First-principles data

At the DFT (PBE) level, tetragonal ordered SrHf₀.₅Zr₀.₂₅Ti₀.₂₅O₃ (P4/m) shows a mean electron mass of 0.76 electron masses.
According to DFT (PBEsol), a (010)-oriented surface of monoclinic InTe (C2/m) (4.4 Å thin film) has a surface energy of 0.15 J/m².
At the DFT-LDA level, the (100) surface of PdNiGeSi (Pmn21) (6.9 Å film) (remark: doubtful: it includes the strain energy of another functional's geometry) shows a surface energy of 1.84 J/m².
At the DFT (PBEsol) level, Ag-site Cd (site 2 of 3) in monoclinic LiAg₂Br₃ (P2/m) (on 1 of 8 sublattice sites) shows a lattice constant a of 5.661 Å, a lattice constant b of 5.668 Å, a lattice constant c of 8.941 Å, a mean distance from the doped site to its 6 nearest neighbours of 2.889 Å and a change in volume per atom of 1.851 %.
At the PBE+D3(BJ) level, a (112̄0)-oriented surface of trigonal InGa₂AsSb₂ (P3m1) (6.5 Å thin film) shows an electron affinity of 4.55 eV.
According to PET-MAD-S 1.6 (machine-learned potential), monoclinic ordered PtS₀.₅SeTe₀.₅ (Cm) has a volume of 22.6 Å³ per atom.
Measurements on SrRuO3 (Pnma) find a volume of 12.08 Å³/atom (diffraction). At the MACE-MPA-0 (machine-learned potential) level, tetragonal SrRuO₃ (I4/mcm) shows a volume of 12.5 Å³ per atom.
At the mBJ level, a neutral vacancy on the I sublattice (site 1 of 3) in orthorhombic NaAlI₄ (Pnma) (supercell size: 24 atoms) shows a net spin moment of the cell of 1 μB and a largest spin moment on one atom of 0.193 μB.
As measured, WS2 (R3m) has an electron affinity of 3.62 eV (film, 1 layer, inverse photoemission with UPS). According to PBE+D3(BJ), a 2D form of hexagonal WS₂ (P6₃/mmc) (1 ML) has an electron affinity of 3.76 eV.
According to AM05, triclinic HfW₃O₈ (P1) has a calculated band gap of 0.00 eV.
At the DFT (PBEsol) level, a neutral vacancy on the Cu sublattice (site 2 of 4) in orthorhombic Cu₆AlSn (Pmm2) (32-site supercell, all Δμ = 0 relative to the elemental phases) shows a defect formation energy of 0.77 eV.
At the DFT (PBEsol) level, Mg-site Sb in hexagonal ordered Mg₀.₅Zn₀.₅Se (P6₃mc) (12.5% Sb doping) (remark: doubtful: the moment doesn't fit the electron count, so bands are partly filled on this k-mesh) shows a calculated widest gap near the Fermi level of 0.647 eV and a calculated gap between filled and empty levels of 0.000 eV.
At the SevenNet-0 (machine-learned potential) level, cubic Hf₄Ni₄Pb₃Si (P4̄3m) shows a shear modulus (Hill average) of 36.00 GPa, a Young's modulus (Hill average) of 99.41 GPa, a highest zone-centre vibration of the computed cell of 255.3 cm⁻¹ and an energy of mixing from HfNiSi and HfNiPb in the F-43m structure of 17.27 meV/atom.
At the HSE06@PBE level, a 2D form of GaSe shows a calculated widest gap near the Fermi level of 2.800 eV and a calculated gap between filled and empty levels of 2.800 eV.
According to PBE+D3(BJ), rhombohedral AgCd (R3̄m) has a density of states within about 0.4 eV of the Fermi level of 0.251 states/eV per atom.
At the r2SCAN meta-GGA level, a (0001)-oriented surface of hexagonal Si₃As₃N (P6₃/m) (3.8 Å thin film) shows a surface energy of 0.13 J/m².
At the DFT (PBE) level, a (010)-oriented surface of orthorhombic CoNiGe₂ (Pmc2₁) (6.0 Å thin film) shows a surface energy of 1.80 J/m².
According to r²SCAN+rVV10, a sheet of In3AlGa2Se4Te2 (remark: doubtful) has an ionization potential of 5.52 eV.
According to DFT-LDA, trigonal GeSSe (P3m1) has a volume of 20.1 Å³ per atom.
At the PBE+D4 level, a (112̄0)-oriented surface of rhombohedral ordered CdS₀.₅Se₀.₅ (R3̄m) (7.9 Å thin film) shows a calculated smallest direct gap of 0.268 eV.
Experiment gives bulk C (diamond, Fd-3m) a band gap of 5.33 eV. According to HSE06@PBE, the (0001) surface of lonsdaleite (C) (P63/mmc) (6.2 Å film, hydrogen-capped) has a calculated band gap of 3.37 eV.
At the r2SCAN meta-GGA level, cubic ordered CdSe₀.₂₅S₀.₇₅ (P4̄3m) shows a volume of 26.3 Å³ per atom.
According to DFT-LDA, Au-site Cu in delta-AuSn (P6₃/mmc) (6.25% Cu doping) has a density of states within about 0.4 eV of the Fermi level of 0.309 states/eV per atom.
At the DFT (PBEsol) level, a (100)-oriented surface of orthorhombic TiVO₄ (Pmn2₁) (7.4 Å thin film) shows a largest spin moment on one atom of 0.871 μB.